HSE06, changed by as much as spin-orbit coupling changes the semilocal one run on α-CsCl in Pm-3m, on the r2SCAN+rVV10 structure finished: calculated E_gap = 6.6 eV; vs expt.: band gap = 8.3 eV (CsCl type, mostly low-temperature values)
SCAN run on rhombohedral caesium germanium chloride finished: calculated minimum direct band gap = 2.09 eV
QSGW with the vertex run on beta-BiKSe2, on the r2SCAN+rVV10 structure finished: calculated E_gap = 2.0 eV; vs expt.: band gap = 1.09 eV (powder, diffuse reflectance)
vdW-DF3-opt2 run on caesium tetrachloromercurate in Pnma, orthorhombic finished: B0 = 13 GPa
r2SCAN+D4 run on BaFe2Se3 in Pnma finished: spin magnetic moment of Fe = 3.19 μB; vs expt.: ordered moment = 2.8 μB (orthorhombic Pnma, powder, for Fe, neutron scattering)
PBE run on CuCd(SeO3)2 in P21/c finished: lattice constant a = 7.372 Å, b = 11.857 Å, lattice parameter c = 7.428 Å, lattice angle β = 95.86 deg
RPBE run on bismuth manganese trioxide in C2/c, monoclinic finished: average volume per atom = 13 Å^3/atom
rVV10 run on bismuth tetrathiophosphate in Ibca, orthorhombic finished: lattice constant a = 11.095 Å, b = 10.778 Å, lattice parameter c = 19.638 Å; vs expt.: a = 10.601, b = 11.112, c = 19.661 Å (diffraction, on the paper's own axes)